Compound, Symmetry, Case, Method, Remark, Valence band maximum below the vacuum level [eV], experimental value
GaAlN2, R3m, "(11-20) surface, 4.7 Å film", DFT-PBEsol, -, 5.41, -
orthorhombic tantalum oxide Ta₂O₅(110) surface, Cmmm, d_slab = 11.0 Å, RPBE, -, 6.36, -
beta-Ge₃N₄(0001) surface, P6₃/m, d_slab = 4.6 Å, HSE06@PBE, -, 6.91, -
GaInSeTe, -, "neutral Te-on-Se antisite in a sheet, simulation box of 36 atoms", DFT-PBE, doubtful, 5.78, -
rhombohedral cadmium chloride CdCl₂, R-3m, "two-dimensional (2D) nanosheet, 1-layer slab", PBE+D3(BJ), -, 7.98, -
barium sulfide BaS, -, "thin film exposing the (110) face, about 11 Å thick, with calcium in place of the outermost barium", DFT-PBEsol, -, 4.53, -
orthorhombic zirconium titanium oxide ZrTiO₄(100) surface, Pmma, d_slab = 5.8 Å, DFT-PBEsol, -, 6.45, -
Hf2SSe3, Pm, "sheet, 1 layer", r²SCAN+D3(BJ), -, 5.98, -
Cu2SnS3, Cc, "(010) surface, 11.4 Å film", DFT-PBEsol, -, 4.96, "Cu2SnS3 (Cc): ionisation energy 5.18 eV (powder, photoemission yield spectroscopy)"
Hf₄SeS₃Te₄, -, two-dimensional (2D) nanosheet, DFT-HSE06, doubtful, 4.90, -
trirutile Bi₂MgO₆(100) surface, -, d_slab = 9.7 Å, DFT-r2SCAN, -, 8.17, -
B1 LiH(110) surface, -, d_slab = 4.2 Å, DFT-PBE, -, 4.02, -
monoclinic SnGe₂N₄(010) surface, P2₁/m, d_slab = 4.8 Å, DFT-PBE, -, 5.91, -
InBi, -, "(110) film, about 10 Å thick", PW91, -, 4.23, -
SnSiO₄, -, "thin film exposing the (010) face, t_film ≈ 10 Å, surface ∥ parent {110}_tet", HSEsol, -, 8.19, -
rhombohedral AlGaNAs(11-20) surface, R3m, d_slab = 7.0 Å, DFT (LDA), -, 5.07, -
orthorhombic tungsten molybdenum sulfide WMoS₄, Pmmn, "two-dimensional (2D) nanosheet, layer count 2", DFT (LDA), -, 5.59, -
monoclinic ZrSSe, Cm, "two-dimensional (2D) nanosheet, 1-layer slab", rVV10, -, 6.10, -
orthorhombic intermetallic ZnBi(010) surface, Pbca, d_slab = 8.1 Å, WC, -, 4.30, -
CaSrO4, I422, "(100) surface, 12.1 Å film", DFT-PBE, -, 3.72, -
InGaSSe, -, sheet, PBE0@PBE, doubtful, 6.67, -
rhombohedral In₂PAs(11-20) surface, R3m, d_slab = 4.3 Å, DFT-r2SCAN, -, 5.49, -
alpha-CdSO4, Pmn21, "(100) surface, 6.5 Å film", r²SCAN+D3(BJ), -, 7.95, -
ferroelectric orthorhombic HfO₂(010) surface, -, d_slab = 15.1 Å, DFT-PBEsol, -, 7.09, -